Simulation summary

mTASK predicts that C16H4F6P2S2 (P-1, no. 2) has a calculated smallest direct gap of 2.155 eV.
DFT-HSE06 gives Pt2Co3Si5 (P4/mmm, no. 123) a volume of 11.8 Å³/atom.
HSE06+D3 predicts that C10H8I2N2Pt (C2/c, no. 15) (under 0.5 GPa) has a volume of 12.7 Å³/atom. In the lab, C10H8I2N2Pt (C2/c) at ambient pressure shows a volume of 13.24 Å³/atom (295 K, diffraction).
vdW-DF gives HfCdMg2 (P4/mmm) (on the lattice of TiCdMg2) a density of states within about 0.2 eV of the Fermi level of 0.765 states/eV per atom and a mean Fermi velocity of 4.043 10⁵ m/s.
DFT-r2SCAN predicts that La2Pd3CuGa4 (P-4m2) (-2.4% uniaxial strain along [100], other dimensions held) has a uniaxial stress, positive in tension of -4.004 GPa.
r2SCAN+D3(BJ) predicts that C6H6N2O2Te (P-1) (at 1 GPa) (remark: without LO-TO splitting) has a highest zone-center phonon frequency of 3462 cm-1.
DFT-r2SCAN gives Ni3NbSi2 (C2/m, no. 12) a density of 7.263 g/cm³, a mean distance to the nearest neighbour of 2.293 Å, a lattice constant a of 14.79 Å, a lattice constant b of 3.600 Å, a lattice constant c of 8.817 Å and a β of the conventional cell of 108.1 °.
DFT-r2SCAN predicts that Nb2Mn3Rh (P63/mmc) has a volume of 13.5 Å³/atom.